Computed values

[GGA-PBE] AgGaSi in F-43m: energy of formation = 0.2 eV/atom
[GGA-PBEsol] BiFe2O6Ti in R3, +3% biaxial strain in the (0001) plane: lattice constant a = 5.428 Å, lattice constant c = 13.53 Å, density = 6.704 g/cm³, mean distance to the nearest neighbour = 2.008 Å, shortest distance from Ti to its first shell of neighbours = 1.960 Å, longest distance from Ti to its first shell of neighbours = 2.055 Å
[GGA-PBE] body-centered cubic niobium metal: volume = 18 Å³/atom; vs lab value: volume 18.07 Å³/atom (diffraction)
[GGA-PBEsol] CaO6PbTi2 in P4mm, +2.4% uniaxial strain along [110]: hole mass (harmonic mean over directions) = 0.904 m_e, energy relative to the unstrained cell = 4.510 meV/atom, uniaxial stress, positive in tension = 5.194 GPa
[revPBE] CoPt in Pm-3m, at 6 GPa: calculated band gap = 0.0 eV; vs lab value: CoPt (phase not stated) at ambient pressure: band gap 0 eV (metallic, no gap)
[PET-MAD-S 1.6 (machine-learned potential)] S3SnZn2 in I4/mmm (remark: without LO-TO splitting): top optical phonon = 304 cm-1
[SevenNet-0 (machine-learned potential)] Sr2ZrSnO6 in I4/m: lowest optical phonon at the zone centre (negative if imaginary) = -84.35 cm⁻¹
[MACE-MPA-0 (machine-learned potential)] O4SiSn in P21/c: volume = 10 Å³/atom
[GGA-PBE] w-boron nitride in P63mc: elastic Debye temperature = 1894 K; vs lab value: Debye temperature 1400 K (wurtzite, 300 K)
[MACE-MPA-0 (machine-learned potential)] AlIn2N3 in C2/c: volume = 12 Å³/atom
[GGA-PBEsol] Fe3PtPd in P4mm: net moment = 1.8 μB/atom
[PET-OMAD-S (machine-learned potential)] SiSn in P63/mmc: energy relative to the P2/c structure = 116.8 meV/atom
[rigid-ion Morse (force field)] ideal β-cristobalite germanium oxide, +1% biaxial strain in the (110) plane: volume = 21 Å³/atom; vs lab value: unstrained GeO2 (P42/mnm): volume 9.20 Å³/atom (diffraction)
[PET-OMAD-S (machine-learned potential)] I5Mg4P in P-62m: elastic constant C44 = 14.31 GPa, Poisson's ratio (Hill average) = 0.365
[GGA-PBEsol] GeO6Si2 in C222: volume = 15 Å³/atom
[PET-MAD-S 1.6 (machine-learned potential)] InN4Sc2Y in I4/mmm, +1.5% uniaxial strain along [100]: energy relative to the unstrained cell = 2.326 meV/atom, uniaxial stress, positive in tension = 3.872 GPa
[GGA-PBEsol] Ga3AlN2P2 in Cm: density of states within about 0.2 eV of the Fermi level = 0.085 states/eV per atom
[MACE-MPA-0 (machine-learned potential)] Cr2N8Ta5W in C2/m: bulk modulus = 354 GPa
[PBE+D3] Al8S3Se5 in Pm: calculated band gap = 1.2 eV
[GGA-PBE] As2In3P in I-4m2: lowest optical phonon at the zone centre (negative if imaginary) = 49.61 cm⁻¹
[GGA-PBE] I6PbSnTl2 in P4/mmm: density = 4.978 g/cm³, mean distance to the nearest neighbour = 3.365 Å, lattice constant a = 6.296 Å, lattice constant c = 12.59 Å, mean distance from the Tl site to its 12 nearest neighbours = 4.454 Å
[GGA-PBEsol] GaSSeTl in R3m (remark: without LO-TO splitting): top optical phonon = 248 cm-1
[PBE+U] Cs2KMn2O4 in Cmcm: lattice constant a = 6.450 Å, lattice constant b = 11.13 Å, lattice constant c = 11.13 Å
[GGA-PBE] CGeSi2 in R3m, -1% biaxial strain in the (0001) plane: strain normal to the (0001) plane = 0.723 %